DFT results

Formula & Symmetry & Case & experiment & Theory & Remark & Result \\
\hline
ThCr2Si2-type LaCo$_2$P$_2$(101) surface & - & 3.5 Å film & - & PBEsol & - & WF 4.54 eV \\
tetragonal Pt$_3$Al & P4/mbm, #127 & - & formation enthalpy = -280 kJ/mol (quoted from the de Boer 1988 and Pretorius 1991 compilations) & HSE06 & doubtful: it includes the strain energy of another functional's geometry & E$_f$ -0.86 eV per atom \\
Ca$_6$SeTe$_5$ & C2/m, #12 & - & - & PBEsol & - & G$_{Hill}$ 26.67 GPa; Hill-averaged Young's modulus 66.04 GPa; Poisson's ratio (Hill) 0.238; v$_L$ (polycrystal) 4.201 km/s; S-wave velocity of the polycrystalline material 2.463 km/s \\
Hf2Zr2N3 & C2/m & (110) surface, 9.2 Å film & - & r2SCAN+D3(BJ)-ATM & - & specific surface energy 2.66 J/m^2 \\